Computed values

| crystal | symmetry | system | theory | remark | result | experiment |
|---|---|---|---|---|---|---|
| Y3Ga2Al3N8 | Pm, No. 6 | - | MACE-MPA-0 (machine-learned potential) | - | E_f -1.11 eV/atom | - |
| Ga2AlSb3 | Cc, No. 9 | - | SCAN | doubtful: it includes the strain energy of another functional's geometry | E_f -0.17 eV/atom | - |
| SnBiSbTe4 | - | sheet, +3% uniaxial strain in its plane, at right angles to a shortest lattice vector, other dimensions held | GGA-PBE | - | conduction band minimum below the vacuum level 4.62 eV | - |
| aluminium nitride | - | - | GGA-PBEsol | - | lowest optical phonon frequency at Γ (imaginary shown as negative) 235.8 cm⁻¹; mean high-frequency relative permittivity 4.531; directionally averaged long-wavelength refractive index 2.129; ne − no 0.054 | electronic permittivity = 4.6, refractive index = 2.15 (at 413.3 nm) |
| hafnium germanate | P2/c, No. 13 | - | MACE-MPA-0 (machine-learned potential) | - | Hill-averaged shear modulus GH 76.83 GPa; Young's modulus E in the Hill approximation 199.1 GPa; Poisson's ratio (Hill) 0.296; vL (polycrystal) 5.640 km s⁻¹; aggregate shear-wave velocity VS 3.038 km s⁻¹; Debye characteristic temperature from elastic data 461.4 K | - |
| 1T-HfS2 | P-3m1 | -1% uniaxial strain along [1-100] | PBE+D3(BJ) | without LO-TO splitting | highest phonon wavenumber at q = 0 (without LO–TO splitting) 336 cm⁻¹ | unstrained HfS2 (P-3m1): highest zone-centre phonon = 336 cm⁻¹ (single crystal, Raman scattering) |
| GeS | - | sheet, -1.5% biaxial strain in its plane | GGA-PBE | - | conduction band minimum below the vacuum level 3.38 eV | - |
| PbCdSeTe | R3m, No. 160 | - | r²SCAN | - | V/N 28.7 Å^3/atom | - |
| K3NaS2O8 | P-3m1, No. 164 | - | GGA-PBEsol | - | calculated direct band gap 5.565 eV | - |
| AgCuS | Cmcm | - | GGA-PBE | - | V/N 19.2 Å^3/atom | volume = 18.00 Å³/atom (diffraction) |
| Ce2ZrSe6 | P-3m1, No. 164 | - | GGA-PBEsol | without LO-TO splitting | highest phonon wavenumber at q = 0 (without LO–TO splitting) 205 cm⁻¹ | - |
| tetragonal SrSnO3 | I4/mcm | - | r²SCAN | - | energy relative to the Pm-3m phase -27.97 meV per atom | - |
| thallium monobromide | Fm-3m, No. 225 | at the lattice parameters of TlI | GW (G0W0 from PBE) | - | calculated direct band gap 4.172 eV | unstrained TlBr (Pm-3m): smallest direct gap = 3.05 eV (optical) |
| ordered Ge0.75Si0.25 | P-6m2, No. 187 | -3% uniaxial strain parallel to [0001] | GFN1-xTB (tight binding) | without LO-TO splitting | highest phonon wavenumber at q = 0 (without LO–TO splitting) 332 cm⁻¹ | - |
| red copper oxide | Pn-3m, No. 224 | - | HSE | - | calculated bandgap energy 2.06 eV | band gap = 2.1 eV (direct) |
| Si5C3 | R3m | at 1 GPa | PBE+D3(BJ) | - | lattice parameter a 2.712 Å; length of lattice vector c 42.24 Å; density 3.268 g/cm³; average nearest-neighbor distance 1.877 Å; distance from silicon to the closest atom in its first coordination shell 1.761 Å; longest Si–neighbour distance in the first coordination sphere 2.777 Å | - |
| ordered Sn0.2Ge0.4Si0.4 | Cm, No. 8 | (100) biaxial strain, ε = -3% | GGA-PBEsol | - | lattice parameter a 13.47 Å; unit-cell edge length b 3.941 Å; length of lattice vector c 9.660 Å; density 4.675 g/cm³; average nearest-neighbor distance 2.399 Å; distance from germanium to the closest atom in its first coordination shell 2.378 Å | - |
| ordered In0.5Ga0.5As | Cm, No. 8 | Cm ordering, 39% unlike pairs | PET-OMat-S+D3(BJ) (machine-learned potential) | - | V/N 25.7 Å^3/atom | - |
| Cd2ZnTe3 | Cm, No. 8 | Cm-ordered | PBE+D3 | - | electron effective mass m* 0.07 m_0 | - |
| HfZr2TiO8 | R-3m, No. 166 | - | r²SCAN | - | electron effective mass m* 2.53 m_0 | - |
| titanium(IV) oxide | P3_221, No. 154 | - | MACE-MPA-0 (machine-learned potential) | - | V/N 19.7 Å^3/atom | TiO2 (P42/mnm): volume = 10.39 Å³/atom (300 K, diffraction) |
| MgZn2Te3 | P63mc | on the lattice of CdZn2Te3 | r²SCAN | - | calculated bandgap energy 1.84 eV | - |
| Li2NiAlO4 | C2/m, No. 12 | (001) biaxial strain, ε = +0.75% | SevenNet-l3i5 (machine-learned potential) | - | V/N 8.5 Å^3/atom | - |
| TlGaCl2Br2 | C2/m, No. 12 | - | rev-vdW-DF2 | - | calculated direct band gap 1.873 eV | - |
| Li2AgBi | Cmcm, No. 63 | - | PBEsol+D3 | without LO-TO splitting | highest phonon wavenumber at q = 0 (without LO–TO splitting) 423 cm⁻¹ | - |
| TiPtS2Se2 | P3m1, No. 156 | - | r²SCAN | - | DOS near EF (about ±0.4 eV) 0.215 states/eV per atom | - |
| GeSi5N8 | Pm | +2% biaxial strain in the (001) plane | GGA-PBEsol | doubtful | E(ε) − E(0) 11.34 meV per atom | - |
| WC-type niobium(III) nitride | - | (0001) biaxial strain, ε = -3% | GGA-PBEsol | - | DOS near EF (about ±0.2 eV) 0.102 states/eV per atom; E(ε) − E(0) 50.28 meV per atom; average of the two in-plane principal stresses (tension taken as positive) -26.05 GPa | - |
| B2 MnAu | Pm-3m | - | PW91 | - | DOS near EF (about ±0.4 eV) 0.559 states/eV per atom; maximum local spin moment 4.139 μ_B | MnAu (CsCl type, tetragonally distorted at room temperature, P4/mmm): ordered moment = 4.6 μB (for Mn, extrapolated to 0 K) |
| NaCoF4 | Cmmm, No. 65 | (001) biaxial strain, ε = -1.5% | GGA-PBEsol | - | V/N 12.5 Å^3/atom | - |
| TiPt3Si3Ge | Pm | -1% uniaxial strain along [010] | GGA-PBE | - | longest Pt–neighbour distance in the first coordination sphere 2.952 Å; average transverse strain 0.325 % | - |
| SnBi | I-4m2, No. 119 | under biaxial strain of +3.6% in the (100) plane, other dimensions fixed | PET-OMat-S (machine-learned potential) | without LO-TO splitting | highest phonon wavenumber at q = 0 (without LO–TO splitting) 56 cm⁻¹ | - |